DFT results

At the PET-OMAD-S (machine-learned potential) level, orthorhombic ordered NbW0.5Mo0.5 (No. 35) shows an energy of formation of -0.02 eV/atom.
At the WC level, trigonal CaCd2As2 (No. 164) (remark: doubtful: it includes the strain energy of another functional's geometry) shows an energy of formation of -0.63 eV/atom.
At the DFT-PBEsol level, orthorhombic WSnTe4 (No. 74) shows an energy of formation of 0.02 eV/atom.
At the DFT-r2SCAN level, orthorhombic Ru2NbVO8 (No. 71) (remark: doubtful) shows an energy of formation of -1.97 eV/atom.
According to DFT-r2SCAN, orthorhombic ordered Ge0.5Si0.5O2 (No. 20) has an energy of formation of -2.37 eV/atom.
According to DFT-PBE, CrB-type NiB (remark: doubtful: it includes the strain energy of another functional's geometry) has an energy of formation of -0.23 eV/atom. When it is measured, the formation enthalpy is -46 kJ/mol (quoted from thermochemical reference data).
At the MACE-MPA-0 (machine-learned potential) level, tetragonal TiWRuCu (No. 99) shows an energy of formation of 0.01 eV/atom.
At the DFT-PBE level, HfZr4Ta2N7 (C2/m) shows an energy of formation of -1.52 eV/atom.
At the revPBE level, orthorhombic Y3InN4 (No. 47) shows an energy of formation of -1.30 eV/atom.
At the MACE-MPA-0 (machine-learned potential) level, orthorhombic IrNiSi2 (No. 26) shows an energy of formation of -0.59 eV/atom.
According to DFT-r2SCAN, monoclinic ordered Al0.75Ga0.25P0.75As0.25 (No. 8) (remark: doubtful: it includes the strain energy of another functional's geometry) has an energy of formation of -0.66 eV/atom.
At the DFT (LDA) level, C40 TaSi2 (remark: doubtful: it includes the strain energy of another functional's geometry) shows an energy of formation of -0.57 eV/atom. In the lab, it shows a formation enthalpy of -119.3 kJ/mol (298 K).
At the MACE-MPA-0 (machine-learned potential) level, monoclinic ordered NaTa0.5Nb0.5O3 (No. 5) shows an energy of formation of -2.65 eV/atom.
At the DFT-PBEsol level, Pt2Pd3 (Immm) (remark: doubtful: it includes the strain energy of another functional's geometry) shows an energy of formation of 0.00 eV/atom.
At the DFT-PBEsol level, trigonal ordered Sn0.1875Ge0.5625Si0.25 (No. 156) shows an energy of formation of 0.08 eV/atom.
According to r²SCAN+SOC, trigonal RbLi2Au3 (No. 164) has an energy of formation of -0.35 eV/atom.
At the SevenNet-0 (machine-learned potential) level, orthorhombic ordered Hf0.75Zr0.125Ti0.125O2 (No. 38) shows an energy of formation of -3.44 eV/atom.
According to DFT-PBE, monoclinic Ge2CSi7 (No. 8) has an energy of formation of 0.13 eV/atom.
According to PW91, hexagonal Ti12In2GaSn (No. 187) (remark: doubtful: it includes the strain energy of another functional's geometry) has an energy of formation of -0.20 eV/atom.
At the DFT-PBEsol level, NaCl-type YSb shows an energy of formation of -1.20 eV/atom. In experiments on it, the formation enthalpy is -53 kcal/mol, or -1.15 eV/atom (NaCl type).
At the DFT (LDA) level, trigonal ordered Ga0.5In0.5As0.375P0.125Sb0.5 (No. 156) (remark: doubtful: it includes the strain energy of another functional's geometry) shows an energy of formation of -0.14 eV/atom.
According to DFT-PBE, Cd5SSe4 (R3m) has an energy of formation of -0.62 eV/atom.
According to DFT (LDA), a sheet of 3R-NbS2 (layer count 1) (remark: doubtful: it includes the strain energy of another functional's geometry) has an energy of formation of -1.18 eV/atom.
At the DFT-PBEsol level, rhombohedral AlTaCSi (No. 160) shows an energy of formation of -0.24 eV/atom.